DFT results

Task: estimate the PBE0@PBE result for the Al2InSb3 (11-20) surface (P3m1, #156) (t_film = 4.5 Å).
Answer: calculated band-gap energy 2.58 eV

Task: estimate the PBE0@PBE result for the (0001) surface of beta-Ge3N4 (P63/m) (4.6 Å film).
Answer: calculated band-gap energy 2.27 eV

Task: estimate the DFT (PBE) result for ordered In0.5GaAl0.5O3 (R3, #146).
Answer: calculated band-gap energy 2.36 eV

Q: What does DFT-LDA give for the antifluorite K2S (111) surface (t_film = 4.2 Å)?
A: The calculated band-gap energy is 2.01 eV.

Q: What does HSE06 hybrid DFT give for a sheet of BrCrO?
A: The calculated band-gap energy is 2.99 eV.

Q: What does r²SCAN+D3(BJ) give for 2H-WS2 (P63/mmc)?
A: The calculated band-gap energy is 1.12 eV.
Experiment gives WS2 (P63/mmc) a band gap of 1.3 eV (2H, indirect).

Q: What does DFT (PBEsol) give for the CdPb3Te4 (100) surface (C2/m, #12) (t_film = 7.3 Å)?
A: The calculated band-gap energy is 0.27 eV.

Task: estimate the B3LYP result for SnGe2O6 (C2).
Answer: calculated band-gap energy 4.63 eV

Q: What does DFT (PBE) give for the Si2Sn (100) surface (I4/mmm, #139) (t_film = 8.3 Å)?
A: The calculated band-gap energy is 0.00 eV.

Task: estimate the DFT (PBEsol) result for ordered Mg0.5Zn0.5F2 (I4_1md, #109).
Answer: calculated band-gap energy 4.55 eV

Task: estimate the SCAN result for InGaMgO4 (R3m).
Answer: calculated band-gap energy 2.63 eV

Task: estimate the LAK result for the (100) surface of LiGaO2 (Pna21) (13.5 Å film).
Answer: calculated band-gap energy 2.57 eV
In the lab, bulk LiGaO2 (orthorhombic, Pna21) shows a band gap of 5.6 eV.

Q: What does PW91 give for D019 WCo3 (P63/mmc)?
A: The calculated band-gap energy is 0.00 eV.

Q: What does revPBE+D3(BJ) give for wurtzite GaN (P63mc)?
A: The calculated band-gap energy is 1.99 eV.
Experimentally, it has a band gap of 3.44 eV (2H, direct).

Task: estimate the revPBE+D3(BJ) result for a sheet of beta-GaS (number of layers: 4).
Answer: calculated band-gap energy 1.87 eV
In the lab, GaS (beta-GaS, hexagonal layered, P63/mmc) shows a band gap of 2.44 eV (few layers, 10.3 nm, spectroscopic imaging ellipsometry).

Q: What does HSE06 hybrid DFT give for the InN3ScY (11-20) surface (P3m1, #156) (t_film = 10.1 Å)?
A: The calculated band-gap energy is 1.88 eV.

Task: estimate the PBE0@PBE result for Cd4HgMgSe6 (Cm, #8).
Answer: calculated band-gap energy 2.02 eV

Q: What does HSEsol give for the ordered Mg0.5Zn0.5Se (10-10) surface (R-3m, #166) (t_film = 5.5 Å)?
A: The calculated band-gap energy is 1.86 eV.

Q: What does r2SCAN meta-GGA give for a sheet of ordered Ba0.25Sr0.75FI?
A: The calculated band-gap energy is 5.06 eV.

Task: estimate the HSE06@PBE result for ordered Na2Se0.75S0.25 (Pm-3m, #221).
Answer: calculated band-gap energy 3.06 eV

Q: What does r2SCAN meta-GGA give for ordered Ti0.5Zr0.5O2 (P2_1/c, #14)?
A: The calculated band-gap energy is 2.72 eV.
In the lab, Ti0.5Zr0.5O2 (alloy, Pbcn) shows a band gap of 3.65 eV (diffuse reflectance at room temperature).

Q: What does DFT (PBEsol) give for Al2Ti (Fm-3m, #225)?
A: The calculated band-gap energy is 0.00 eV.

Task: estimate the WC result for ordered LiTa0.5Nb0.5O3 (R3, #146).
Answer: calculated band-gap energy 3.49 eV

Q: What does HSE06 hybrid DFT give for a (110) film of CuCl (about 9 Å thick, with F for the outermost Cl)?
A: The calculated band-gap energy is 2.10 eV.

Task: estimate the PBE0@PBE result for AsGa3O12P2 (C2, #5).
Answer: calculated band-gap energy 6.50 eV

Task: estimate the HSE06@PBE result for Ag2AlF5 (P4/mmm, #123).
Answer: calculated band-gap energy 3.78 eV

Task: estimate the DFT (PBE) result for the (110) surface of K6Cl5Br (P2/m) (3.9 Å film).
Answer: calculated band-gap energy 3.72 eV

Q: What does HSE06 hybrid DFT give for MgCdSe2 (I-42d)?
A: The calculated band-gap energy is 2.59 eV.

Q: What does WC give for the (11-20) surface of MgHgSe2 (P3m1) (6.4 Å film)?
A: The calculated band-gap energy is 1.85 eV.

Q: What does HSE06@PBE give for HfZrSiO6 (P1)?
A: The calculated band-gap energy is 6.34 eV.

Q: What does DFT-LDA give for the (001) surface of monoclinic ZrO2 (P21/c) (8.0 Å film)?
A: The calculated band-gap energy is 3.80 eV.
Measurements on bulk ZrO2 (P21/c) find a band gap of 5.5 eV.

Task: estimate the HSE06 hybrid DFT result for AsCaCdCl (P-6m2, #187).
Answer: calculated band-gap energy 0.65 eV